Crystal  Space group  System  Method  Remark  Result  observed
TiSeTe  -  2D form, uniaxial strain of -1% parallel to the shortest primitive vector  DFT-PBE  -  DOS near E_F (about ±0.2 eV) 0.431 states/eV per atom; energy relative to the unstrained structure 0.847 meV atom⁻¹; 2D uniaxial stress σ (positive in tension) -0.518 N/m  -
orthorhombic Nb4Zn3Al6Si3 (niobium zinc aluminum silicide)  Pmm2, No. 25  -  PET-OMat-S (machine-learned potential)  -  volume per atom 15.5 Å3/atom  -
trigonal W3ReS6Se2  P3m1, No. 156  -  GFN1-xTB (tight binding)  doubtful: it relaxed to a cell whose proportions differ from the given one's by over 8%  DOS near E_F (about ±0.4 eV) 0.259 states/eV per atom; G_H 26.30 GPa; VRH Young's modulus 67.71 GPa; elastic modulus C11 138.4 GPa; elastic modulus C12 42.48 GPa; elastic modulus C13 14.37 GPa  -
tetragonal Ba2HfO4 (barium hafnium oxide)  I4/mmm, No. 139  pressurized to 4 GPa  DFT-PBEsol  -  calculated bandgap 3.34 eV  -
rhombohedral AgLiCl2 (silver lithium chloride)  R-3m, No. 166  -  DFT-PBEsol  -  volume per atom 18.5 Å3/atom  -
orthorhombic ZrFe6Si6 (zirconium iron silicide)  Cmmm, No. 65  [1-100] axis strained uniaxially by +1.5%  DFT-PBE  doubtful  volume per atom 12.6 Å3/atom  -
tetragonal ordered Sn0.125Ge0.125Si0.75  P-42m, No. 111  -  DFT (LDA)  without LO-TO splitting  highest Γ-point phonon frequency 471 cm^-1  -
tetragonal InS (indium sulfide)  I4/mcm, No. 140  -  WC  -  calculated bandgap 0.00 eV  InS (β, orthorhombic, Pnnm): band gap 2.07 eV (indirect)
MgZnO2  Cm  +3% biaxial strain in the (001) plane  rigid-ion Morse (force field)  -  energy relative to the unstrained structure 9.581 meV atom⁻¹; direction-averaged in-plane stress σ_ip (positive for tension) 4.222 GPa  -
InGa3Te4  P3m1  -  rev-vdW-DF2  -  DOS near E_F (about ±0.2 eV) 0.023 states/eV per atom  -
ZrGeO4  Cmmm  +3% uniaxial strain along [100], other dimensions held  DFT-PBEsol  without LO-TO splitting  highest Γ-point phonon frequency 754 cm^-1  unstrained ZrGeO4 (I41/a): highest zone-centre phonon 802 cm⁻¹ (powder, Raman spectroscopy)
PtCuGa  F-43m  -  r2SCAN+rVV10  -  DOS near E_F (about ±0.2 eV) 0.394 states/eV per atom; Fermi velocity averaged over the Fermi surface 9.601 10⁵ m/s  -
SiGe  Imm2  -  DFT-PBE  -  unit-cell parameter a 3.962 Å; cell parameter along the b axis 3.966 Å; length of lattice vector c 16.76 Å; D_calc 3.811 g/cm3; average nearest-neighbor distance 2.410 Å  -
tetragonal CsY2CAs  P4mm, No. 99  biaxial ε_∥ = +0.5%, (001) plane  DFT-PBE  -  unit-cell parameter a 4.820 Å; length of lattice vector c 7.601 Å; D_calc 3.739 g/cm3; average nearest-neighbor distance 2.747 Å; minimum first-shell distance around Cs 3.438 Å; largest Cs–ligand distance in the first coordination shell 3.438 Å  -
B1 CdTe  -  -  DFT-PBEsol  -  electronic DOS g(E_F) 0.518 states/eV per atom; Fermi velocity averaged over the Fermi surface 5.229 10⁵ m/s; G_H 21.26 GPa; VRH Young's modulus 56.69 GPa; elastic modulus C11 101.4 GPa; elastic modulus C12 34.26 GPa  CdTe (F-43m): shear modulus 14.2 GPa, Young's modulus 36.5 GPa
Ta3VS8  P3m1  -  PBE+D3(BJ)  -  DOS near E_F (about ±0.4 eV) 0.604 states/eV per atom; spin polarization near the Fermi level -8.79 %; largest atomic spin magnetic moment 0.676 μ_B  -